DFT results

At the SevenNet-0 (machine-learned potential) level, Zn4CdMgO6 (P3m1, no. 156) shows a polycrystalline shear modulus in the Voigt-Reuss-Hill approximation of 32.97 GPa, an isotropic Young's modulus in the Voigt–Reuss–Hill (VRH) scheme of 90.53 GPa, a second-order elastic constant C11 of 174.2 GPa, a second-order elastic constant C12 of 90.34 GPa, a second-order elastic constant C13 of 82.93 GPa and a second-order elastic constant C33 of 209.5 GPa. At the SevenNet-0 (machine-learned potential) level, SnZn2GeO6 (R3, no. 146) shows a polycrystalline shear modulus in the Voigt-Reuss-Hill approximation of 29.58 GPa, an isotropic Young's modulus in the Voigt–Reuss–Hill (VRH) scheme of 83.10 GPa, a maximum zone-centre vibrational frequency of the computational cell of 607.3 cm-1 and an energy relative to the composition-weighted average of ZnGeO3 and ZnSnO3 in their R-3 forms of 10.90 meV atom⁻¹. At the GGA-PBEsol level, AlScYN3 (P3m1, no. 156) shows a polycrystalline shear modulus in the Voigt-Reuss-Hill approximation of 122.9 GPa, an isotropic Young's modulus in the Voigt–Reuss–Hill (VRH) scheme of 306.7 GPa, a second-order elastic constant C11 of 371.9 GPa, a second-order elastic constant C12 of 131.2 GPa and a second-order elastic constant C13 of 98.00 GPa. According to GGA-PBEsol, NaSbTeSe (P2/m) has a polycrystalline shear modulus in the Voigt-Reuss-Hill approximation of 19.77 GPa, an isotropic Young's modulus in the Voigt–Reuss–Hill (VRH) scheme of 49.79 GPa, a maximum zone-centre vibrational frequency of the computational cell of 189.8 cm-1, an energy relative to the composition-weighted average of NaSbTe2 and NaSbSe2 in their R-3m forms of 27.46 meV atom⁻¹, a Poisson's ratio (Voigt–Reuss–Hill average) of 0.259 and a longitudinal acoustic velocity (polycrystalline average) of 3.436 km/s. According to SevenNet-l3i5 (machine-learned potential), Sn5Si3 (P-43m) has a polycrystalline shear modulus in the Voigt-Reuss-Hill approximation of 20.53 GPa, an isotropic Young's modulus in the Voigt–Reuss–Hill (VRH) scheme of 53.77 GPa, a maximum zone-centre vibrational frequency of the computational cell of 303.4 cm-1 and an enthalpy of mixing ΔH_mix with respect to pure Fd-3m silicon and Fd-3m tin of 141.2 meV atom⁻¹. According to MEAM (force field), MnFe2Ni3 (Pmmm) has a polycrystalline shear modulus in the Voigt-Reuss-Hill approximation of 56.25 GPa, an isotropic Young's modulus in the Voigt–Reuss–Hill (VRH) scheme of 152.3 GPa, a Poisson's ratio (Voigt–Reuss–Hill average) of 0.354, a longitudinal acoustic velocity (polycrystalline average) of 5.513 km/s, an isotropic aggregate VS of 2.619 km/s and a Debye temperature derived from elastic moduli of 387.9 K. According to GGA-PBEsol, Ga3Sc2AlN6 (P31m) has a polycrystalline shear modulus in the Voigt-Reuss-Hill approximation of 71.66 GPa, an isotropic Young's modulus in the Voigt–Reuss–Hill (VRH) scheme of 188.7 GPa, a second-order elastic constant C11 of 285.1 GPa, a second-order elastic constant C12 of 134.1 GPa and a second-order elastic constant C13 of 119.6 GPa. At the SevenNet-0 (machine-learned potential) level, Co3MnB4 (Pm, no. 6) shows a polycrystalline shear modulus in the Voigt-Reuss-Hill approximation of 91.24 GPa, an isotropic Young's modulus in the Voigt–Reuss–Hill (VRH) scheme of 248.1 GPa, a maximum zone-centre vibrational frequency of the computational cell of 689.5 cm-1, an energy relative to the composition-weighted average of CoB and MnB in their Pnma forms of 18.78 meV atom⁻¹, a Poisson's ratio (Voigt–Reuss–Hill average) of 0.359 and a longitudinal acoustic velocity (polycrystalline average) of 7.563 km/s. According to PET-OMat-S (machine-learned potential), InCdNiLi (F-43m, no. 216) has a polycrystalline shear modulus in the Voigt-Reuss-Hill approximation of 36.55 GPa, an isotropic Young's modulus in the Voigt–Reuss–Hill (VRH) scheme of 93.88 GPa, a second-order elastic constant C11 of 97.58 GPa, a second-order elastic constant C12 of 60.10 GPa, a second-order elastic constant C44 of 57.02 GPa and a Poisson's ratio (Voigt–Reuss–Hill average) of 0.284. According to PET-OMat-S+D3(BJ) (machine-learned potential), Hg2Cd2SeTe3 (Cm, no. 8) has a polycrystalline shear modulus in the Voigt-Reuss-Hill approximation of 11.55 GPa, an isotropic Young's modulus in the Voigt–Reuss–Hill (VRH) scheme of 31.63 GPa, a maximum zone-centre vibrational frequency of the computational cell of 171.9 cm-1, an energy relative to the composition-weighted average of Cd4SeTe3 and Hg4SeTe3 in their Cm forms of 4.131 meV atom⁻¹, a Poisson's ratio (Voigt–Reuss–Hill average) of 0.369 and a longitudinal acoustic velocity (polycrystalline average) of 2.876 km/s. According to GGA-PBEsol, Y2S3 (Pbcn) has a polycrystalline shear modulus in the Voigt-Reuss-Hill approximation of 25.28 GPa and an isotropic Young's modulus in the Voigt–Reuss–Hill (VRH) scheme of 68.23 GPa. At the rev-vdW-DF2 level, zinc-blende GaN (F-43m) shows a polycrystalline shear modulus in the Voigt-Reuss-Hill approximation of 100.9 GPa, an isotropic Young's modulus in the Voigt–Reuss–Hill (VRH) scheme of 253.4 GPa, a second-order elastic constant C11 of 251.9 GPa, a second-order elastic constant C12 of 133.5 GPa, a second-order elastic constant C44 of 144.1 GPa and a Poisson's ratio (Voigt–Reuss–Hill average) of 0.256. Experiment gives GaN (F-43m) a C11 of 285 GPa (4.7 K, picosecond acoustics). Experiment gives GaN (F-43m) a Young's modulus of 293 GPa (film, Berkovich nanoindentation), a C12 of 149 GPa (film, 515 nm, 295 K, surface Brillouin scattering) and a C44 of 157.7 GPa (film, 515 nm, 295 K, surface Brillouin scattering). Experiment gives GaN (P63mc) a shear modulus of 118 GPa and a Poisson's ratio of 0.18 (single crystal, 298 K). According to EAM (force field), Al2Ni2Co (Imm2, no. 44) (remark: doubtful: it relaxed to a cell whose proportions differ from the given one's by over 8%) has a polycrystalline shear modulus in the Voigt-Reuss-Hill approximation of 71.86 GPa and an isotropic Young's modulus in the Voigt–Reuss–Hill (VRH) scheme of 189.9 GPa. At the GFN1-xTB (tight binding) level, AlGaIn2AsP3 (Cm, no. 8) shows a polycrystalline shear modulus in the Voigt-Reuss-Hill approximation of 28.77 GPa, an isotropic Young's modulus in the Voigt–Reuss–Hill (VRH) scheme of 75.63 GPa, a Poisson's ratio (Voigt–Reuss–Hill average) of 0.315, an empirically estimated Vickers hardness of 4.344 GPa, a longitudinal acoustic velocity (polycrystalline average) of 4.960 km/s and an isotropic aggregate VS of 2.580 km/s. According to MACE-MPA-0 (machine-learned potential), RbC8 (P6/mmm) has a polycrystalline shear modulus in the Voigt-Reuss-Hill approximation of 62.00 GPa, an isotropic Young's modulus in the Voigt–Reuss–Hill (VRH) scheme of 152.5 GPa, a second-order elastic constant C11 of 524.9 GPa, a second-order elastic constant C12 of 85.08 GPa, a second-order elastic constant C13 of -6.86 GPa and a second-order elastic constant C33 of 60.58 GPa. According to MACE-MPA-0 (machine-learned potential), LaYTa2O8 (P2) has a polycrystalline shear modulus in the Voigt-Reuss-Hill approximation of 57.47 GPa, an isotropic Young's modulus in the Voigt–Reuss–Hill (VRH) scheme of 149.9 GPa, a maximum zone-centre vibrational frequency of the computational cell of 762.6 cm-1, an energy relative to the composition-weighted average of YTaO4 and LaTaO4 in their P2/c forms of 10.05 meV atom⁻¹, a Poisson's ratio (Voigt–Reuss–Hill average) of 0.304 and a longitudinal acoustic velocity (polycrystalline average) of 5.259 km/s. At the MACE-MPA-0 (machine-learned potential) level, NiPt2CoSi2 (R3m, no. 160) shows a polycrystalline shear modulus in the Voigt-Reuss-Hill approximation of 53.46 GPa, an isotropic Young's modulus in the Voigt–Reuss–Hill (VRH) scheme of 145.9 GPa, a second-order elastic constant C11 of 289.6 GPa, a second-order elastic constant C12 of 159.9 GPa, a second-order elastic constant C13 of 154.1 GPa and a second-order elastic constant C33 of 178.1 GPa. At the PET-MAD-S 1.6+D3(BJ) (machine-learned potential) level, Sn3S5Se (Cm, no. 8) shows a polycrystalline shear modulus in the Voigt-Reuss-Hill approximation of 21.54 GPa and an isotropic Young's modulus in the Voigt–Reuss–Hill (VRH) scheme of 54.56 GPa. According to PBE+D3(BJ), Cs2BrCl (Fm-3m, no. 225) has a polycrystalline shear modulus in the Voigt-Reuss-Hill approximation of 8.85 GPa, an isotropic Young's modulus in the Voigt–Reuss–Hill (VRH) scheme of 22.45 GPa, a maximum zone-centre vibrational frequency of the computational cell of 98.29 cm-1, an energy relative to the composition-weighted average of CsBr and CsCl in their Pm-3m forms of 7.197 meV atom⁻¹, a Poisson's ratio (Voigt–Reuss–Hill average) of 0.269 and a longitudinal acoustic velocity (polycrystalline average) of 2.590 km/s. At the PET-OMAD-S (machine-learned potential) level, Ge3Sn2SiN8 (R-3m, no. 166) shows a polycrystalline shear modulus in the Voigt-Reuss-Hill approximation of 138.8 GPa, an isotropic Young's modulus in the Voigt–Reuss–Hill (VRH) scheme of 342.4 GPa, a second-order elastic constant C11 of 452.7 GPa, a second-order elastic constant C12 of 140.4 GPa, a second-order elastic constant C13 of 56.98 GPa and a second-order elastic constant C33 of 512.7 GPa. According to rigid-ion Morse (force field), SnGeSi2O8 (P1, no. 1) has a polycrystalline shear modulus in the Voigt-Reuss-Hill approximation of 18.60 GPa, an isotropic Young's modulus in the Voigt–Reuss–Hill (VRH) scheme of 16.86 GPa and a maximum zone-centre vibrational frequency of the computational cell of 1062 cm-1. According to SevenNet-0 (machine-learned potential), Cr2NbTa3N6 (P3, no. 143) has a polycrystalline shear modulus in the Voigt-Reuss-Hill approximation of 58.29 GPa, an isotropic Young's modulus in the Voigt–Reuss–Hill (VRH) scheme of 161.2 GPa, a maximum zone-centre vibrational frequency of the computational cell of 659.4 cm-1 and an energy relative to the composition-weighted average of TaNbN2 and TaCrN2 in their P-6 forms of -9.190 meV atom⁻¹. At the MACE-MPA-0 (machine-learned potential) level, La4Sn3 (I-43d) shows a polycrystalline shear modulus in the Voigt-Reuss-Hill approximation of 23.58 GPa, an isotropic Young's modulus in the Voigt–Reuss–Hill (VRH) scheme of 58.46 GPa, a second-order elastic constant C11 of 82.29 GPa, a second-order elastic constant C12 of 15.04 GPa, a second-order elastic constant C44 of 18.53 GPa and a maximum zone-centre vibrational frequency of the computational cell of 110.1 cm-1. At the PET-OMAD-S (machine-learned potential) level, Sc2Al3InN6 (Cm) shows a polycrystalline shear modulus in the Voigt-Reuss-Hill approximation of 131.2 GPa, an isotropic Young's modulus in the Voigt–Reuss–Hill (VRH) scheme of 321.7 GPa, a maximum zone-centre vibrational frequency of the computational cell of 736.8 cm-1 and an energy relative to the composition-weighted average of Sc5InN6 and Al5InN6 in their C2/m forms of 83.64 meV atom⁻¹. At the MACE-MPA-0 (machine-learned potential) level, AlTi3O6 (R3, no. 146) shows a polycrystalline shear modulus in the Voigt-Reuss-Hill approximation of 58.84 GPa, an isotropic Young's modulus in the Voigt–Reuss–Hill (VRH) scheme of 161.3 GPa, a second-order elastic constant C11 of 301.3 GPa, a second-order elastic constant C12 of 185.2 GPa, a second-order elastic constant C13 of 162.6 GPa and a second-order elastic constant C33 of 255.7 GPa. According to PET-MAD-S 1.6 (machine-learned potential), rocksalt TaC (Fm-3m, no. 225) has a polycrystalline shear modulus in the Voigt-Reuss-Hill approximation of 141.7 GPa, an isotropic Young's modulus in the Voigt–Reuss–Hill (VRH) scheme of 358.8 GPa, a second-order elastic constant C11 of 619.2 GPa, a second-order elastic constant C12 of 73.54 GPa and a second-order elastic constant C44 of 88.43 GPa. In the lab, it shows a shear modulus of 216 GPa (room-temperature experiment of Brown et al. 1966), a Young's modulus of 550 GPa, a C11 of 550 GPa (B1, single crystal, neutron data), a C12 of 150 GPa (B1, single crystal, neutron data) and a C44 of 153 GPa (B1, single crystal, ultrasonics). According to EAM (force field), Pd3Co4 (C2/m, no. 12) has a polycrystalline shear modulus in the Voigt-Reuss-Hill approximation of 54.72 GPa, an isotropic Young's modulus in the Voigt–Reuss–Hill (VRH) scheme of 149.5 GPa and a Poisson's ratio (Voigt–Reuss–Hill average) of 0.366. According to PET-OMat-S (machine-learned potential), ZrHfN2 (Pmmn, no. 59) has a polycrystalline shear modulus in the Voigt-Reuss-Hill approximation of 140.6 GPa, an isotropic Young's modulus in the Voigt–Reuss–Hill (VRH) scheme of 352.0 GPa, a Poisson's ratio (Voigt–Reuss–Hill average) of 0.252, a longitudinal acoustic velocity (polycrystalline average) of 6.402 km/s, an isotropic aggregate VS of 3.685 km/s and a Debye temperature derived from elastic moduli of 533.0 K. According to SevenNet-0 (machine-learned potential), NbTaAl2Sr4O12 (I4/mmm, no. 139) has a polycrystalline shear modulus in the Voigt-Reuss-Hill approximation of 100.1 GPa, an isotropic Young's modulus in the Voigt–Reuss–Hill (VRH) scheme of 250.1 GPa, a maximum zone-centre vibrational frequency of the computational cell of 927.4 cm-1, a Poisson's ratio (Voigt–Reuss–Hill average) of 0.249, a longitudinal acoustic velocity (polycrystalline average) of 7.183 km/s and an isotropic aggregate VS of 4.151 km/s. According to PET-MAD-S 1.6+D3(BJ) (machine-learned potential), BiSb3Se6 (R3m, no. 160) has a polycrystalline shear modulus in the Voigt-Reuss-Hill approximation of 21.75 GPa, an isotropic Young's modulus in the Voigt–Reuss–Hill (VRH) scheme of 54.72 GPa, a second-order elastic constant C11 of 77.94 GPa, a second-order elastic constant C12 of 22.87 GPa, a second-order elastic constant C13 of 23.96 GPa and a second-order elastic constant C33 of 48.89 GPa. At the PET-OMat-S (machine-learned potential) level, In2S2Se (C2, no. 5) shows a polycrystalline shear modulus in the Voigt-Reuss-Hill approximation of 19.07 GPa, an isotropic Young's modulus in the Voigt–Reuss–Hill (VRH) scheme of 52.08 GPa, a Poisson's ratio (Voigt–Reuss–Hill average) of 0.365, a longitudinal acoustic velocity (polycrystalline average) of 4.189 km/s, an isotropic aggregate VS of 1.930 km/s and a Debye temperature derived from elastic moduli of 223.9 K. At the PET-OMAD-S (machine-learned potential) level, zincblende GaP shows a polycrystalline shear modulus in the Voigt-Reuss-Hill approximation of 45.04 GPa, an isotropic Young's modulus in the Voigt–Reuss–Hill (VRH) scheme of 113.4 GPa, a second-order elastic constant C11 of 119.0 GPa, a second-order elastic constant C12 of 58.17 GPa, a second-order elastic constant C44 of 58.58 GPa and a maximum zone-centre vibrational frequency of the computational cell of 355.4 cm-1. Experiment gives GaP (F-43m) a shear modulus of 58 GPa (zincblende, isotropic polycrystal average), a Young's modulus of 140 GPa, a C11 of 141.2 GPa (single crystal, 300 K), a C12 of 62.03 GPa and a C44 of 70.3 GPa (quoted from Yogurtcu et al. 1981).